| crystal | symmetry | case | theory | remark | result | experiment |
|---|---|---|---|---|---|---|
| chromium dioxide | Pnma, No. 62 | (001) surface | r2SCAN | - | surface energy 0.77 J/m² | - |
| Y4Si3 | I-43d, No. 220 | (100) surface, another cut | r2SCAN | - | surface energy 1.42 J/m² | - |
| ZnBeO2 | I-42d, No. 122 | - | G₀W₀@r2SCAN (with r2SCAN's spin-orbit coupling added) | - | theoretical excess of the least direct gap over the band gap by G0W0 with spin-orbit coupling 0.00 eV | - |
| 2H-SiC | P63mc | B on Si's site | a hydrogen-like model (on r2SCAN's band mass) | a hydrogen-like estimate | defect's deepest level, from the nearer band edge 0.16 eV; B's acceptor level above the valence-band top 0.16 eV | - |
| Ca2InN | Cmcm, No. 63 | (150) surface | r2SCAN | - | surface energy 0.65 J/m² | - |
| Ag2GaBS4 | I-4, No. 82 | - | r2SCAN | - | volume 18.8 Å³ per atom | - |
| LaPt4Zn6 | P-6m2 | - | r2SCAN | - | density 11.69 g/cm³; energy above competing phases 23 meV/atom; cohesive energy 3.89 eV/atom; states at Fermi level 0.27 per eV per atom | - |
| Fe2Co2Ge | R-3m, No. 166 | (01-15) surface | RPBE | - | adsorption energy of H by RPBE -0.51 eV; adsorption energy of CH3 by RPBE 0.70 eV; adsorption energy of H less that of CH3 by RPBE -1.21 eV | - |
| rock-salt lead(II) telluride | - | - | r2SCAN | - | formation energy -0.50 eV per atom | formation enthalpy -70.6 kJ/mol (at 298 K) |
| Na6LiBa2 | C2/m | (010) surface | r2SCAN+rVV10 | - | surface energy 0.33 J/m² | - |
| CeNiB4 | I4/mmm | - | r2SCAN+rVV10 | - | formation energy -0.62 eV per atom | - |
| BiNi2SbO6 | P-1, No. 2 | (11-1) surface | r2SCAN+U+rVV10 | - | surface energy 1.40 J/m² | - |
| Sc2Co5B4 | Fmmm, No. 69 | - | r2SCAN | - | bulk modulus 213 GPa | - |
| ikunolite (Bi4S3) | R-3m, No. 166 | - | optB86b-vdW | - | theoretical band gap 0.00 eV | - |
| Fe2Zn5 | P4/mbm, No. 127 | - | a learned potential, on slabs that it relaxed and DFT didn't | - | mean surface energy of the equilibrium shape, from slabs that a learned potential relaxed and DFT didn't 1.62 J/m²; share of the equilibrium shape on its main form of face, from slabs that a learned potential relaxed and DFT didn't 28 %; flatness of the equilibrium shape, from slabs that a learned potential relaxed and DFT didn't 1; elongation of the equilibrium shape, from slabs that a learned potential relaxed and DFT didn't 1.02; sphericity of the equilibrium shape, from slabs that a learned potential relaxed and DFT didn't 0.97 | - |
| thorium sesquisulfide | C2/m, No. 12 | - | r2SCAN+rVV10 | - | bulk modulus 56 GPa | - |
| AgMn4O8 | I4/m | - | HSE06 | - | density 5.51 g/cm³; energy above competing phases 24 meV/atom | - |
| Nd2BC | C2/m, No. 12 | (20-1) surface | vdW-DF3-opt2 | - | surface energy 0.64 J/m² | - |
| Fe5Ir4 | I4/mmm, No. 139 | neutral Fe-site vacancy, Fe-rich | r2SCAN | - | formation energy 1.58 eV | - |
| AgHg2GaSe4 | I-42m | - | r2SCAN | - | energy of the cheapest swap of two unlike atoms 0.17 eV | - |
| SrCu | P6_3/mmc, No. 194 | (0001) surface | r2SCAN | - | adsorption energy of whole NH3 in r2SCAN -0.60 eV | - |
| Sn2O3 | R-3 | - | r2SCAN | - | electronic permittivity by r2SCAN 4.44 | - |
| BiSc3Te2 | Immm, No. 71 | - | r2SCAN+rVV10 | - | elongation of the equilibrium shape 1.02; flatness of the equilibrium shape 1; mean surface energy of the equilibrium shape 0.545 J/m²; formation energy of a 5 nm particle -1.027 eV per atom; sphericity of the equilibrium shape 0.81 | - |
| Ba4Pt3O9 | P1 | - | r2SCAN+rVV10 | - | magnetic moment 0.00 μB per atom | - |